Calculations on AlB<sub>2</sub>P<sub>2</sub>As (I-4m2, No. 119) with DFT (r2SCAN) yield a volume of 15.1 Å³ per atom.
With DFT-PBEsol, we obtain for ordered Sn<sub>0.5</sub>Ge<sub>0.5</sub> (P6<sub>3</sub>/mmc, No. 194) a volume of 28.6 Å³ per atom.
Calculations on ordered Cu<sub>2</sub>HgSiS<sub>2</sub>Te<sub>0.5</sub>Se<sub>1.5</sub> (P1, No. 1) with DFT (r2SCAN) yield a volume of 21.4 Å³ per atom.
Calculations on Rb<sub>2</sub>TlBr<sub>3</sub> (Immm, No. 71) with hybrid DFT (HSE06) yield a volume of 41.0 Å³ per atom.
With DFT-PBEsol, we obtain for MgLaAgIn (F-43m, No. 216) a volume of 24.0 Å³ per atom.
With DFT-PBEsol, we obtain for AlB<sub>2</sub>As<sub>2</sub>Sb (P3m1, No. 156) a volume of 18.1 Å³ per atom.
Calculations on ordered Hg<sub>0.2</sub>Zn<sub>0.8</sub>Se<sub>0.6</sub>Te<sub>0.4</sub> (C2, No. 5) with DFT (r2SCAN) yield a volume of 26.2 Å³ per atom.
With PET-OMat-S (machine-learned potential), we obtain for SiC (Cmc2<sub>1</sub>, No. 36) a volume of 10.5 Å³ per atom. When it is measured, the volume is 10.35 Å³/atom (292 K, diffraction).